Calculations on La2LuAg (I4/mmm) with MACE-MPA-0 (machine-learned potential) (remark: without LO-TO splitting) yield a top optical phonon of 102 cm-1.

With PBEsol+U, we obtain for K2NaUF6 (Fm-3m) a net moment of 0.3 μB/atom.

Calculations on Ta2NbSiC4 (P3m1) with HSE06 yield an energy of formation of 0.0 eV/atom.

In experiments on SiP (Cmc21), the band gap is 1.71 eV. Calculations on orthorhombic SiP (Cmc21) with HSE12s yield a calculated band gap of 1.8 eV.